Comparing methods with experiment: volume

### Ba2LaRuO6 (P-1)
| source | value | notes |
|---|---|---|
| lab | 15.59 Å³/atom | diffraction |
| HSE06 | 15.51 Å³/atom | calculated |
| SevenNet-0 (machine-learned potential) | 16.14 Å³/atom | calculated |
| PET-OMat-S (machine-learned potential) | 16.05 Å³/atom | calculated |
| LAK | 16.18 Å³/atom | calculated |
| vdW-DF-cx | 15.58 Å³/atom | calculated |
| MACE-MPA-0+D3(BJ) (machine-learned potential) | 15.83 Å³/atom | calculated |
| r²SCAN | 15.68 Å³/atom | calculated |
| PBEsol | 15.4 Å³/atom | calculated |

### EuNiIn2 (Cmcm)
| source | value | notes |
|---|---|---|
| lab | 22.41 Å³/atom | diffraction |
| r²SCAN | 22.11 Å³/atom | calculated |
| PBE | 22.57 Å³/atom | calculated |

### C16H18 (P21/c)
| source | value | notes |
|---|---|---|
| lab | 9.42 Å³/atom | 293 K, diffraction |
| r2SCAN+rVV10 | 8.47 Å³/atom | calculated |

### Pb3P4O13 (P-1)
| source | value | notes |
|---|---|---|
| lab | 13.81 Å³/atom | diffraction |
| HSE06 | 14.23 Å³/atom | calculated |
| HSE06+D3 | 13.63 Å³/atom | calculated |
| r²SCAN | 13.9 Å³/atom | calculated |